Simulation summary

compound & symmetry & system & theory & result & measured \\
\hline
antifluorite Li$_2$O & - & - & r²SCAN+D3 & bulk elastic modulus 92 GPa & bulk modulus = 82 GPa (300 K, from elastic constants by inelastic neutron scattering) \\
Th3P4-type Nd$_3$Te$_4$ & - & - & BLYP & unit-cell parameter a 9.788 Å & a = 9.43 Å (diffraction) \\
H$_3$PO$_4$ & P2$_1$/c & - & HSEsol & cell volume per atom 10 Å^3/atom & volume = 9.77 Å³/atom (295 K, diffraction) \\
Tl$_3$AsSe$_3$ & R3m & geometry optimized at the r²SCAN+rVV10 level & r²SCAN+rVV10 with independent particles and HSE06's gap, where absorption reaches 1 per μm & theoretical optical gap 1.30 eV & band gap = 1.3 eV \\